compound	space group	case	experiment	functional	calculated band gap [eV]
Ru2GeSi	P21, monoclinic	-	RuSi0.5Ge0.5 (alloy, P213): band gap = 0.2 eV (electrical transport)	N12-SX	0.7
intermetallic Ta12Cu3Ni	I4/mmm, tetragonal	-	-	PBEsol	0.0
CS14	R-3m	at 3 GPa	-	DD-r2SCANH	3.7
α-cristobalite GeO2	P41212	-	GeO2 (rutile, P42/mnm): band gap = 4.68 eV (10 K, optical absorption)	GW (G0W0 from PBEsol)	6.0
intermetallic IrRuNi4Al6	I4mm, tetragonal	-	-	MS2	0.0
GeSi6C	Amm2, orthorhombic	-1.5% strain applied along the [001] axis	-	MVS	0.0
MnBPb	P21/m	spins parallel	-	PBEsol	0.0
intermetallic NbRu8	I4/mmm, tetragonal	-	-	PBEsol	0.0
intermetallic Al8Sn	I4/mmm, tetragonal	-	-	PBEsol+D3(BJ)	0.0
lanthanum cobalt silicide (LaCoSi)	P4/nmm, tetragonal	-	-	TM	0.0
vanadium molybdenum germanide (V2MoGe6)	C222, orthorhombic	-	-	PBEsol	0.0
Cd4Hg2SeSTe4	C222	+1% biaxial strain in the (001) plane, other dimensions held	-	PBEsol	0.0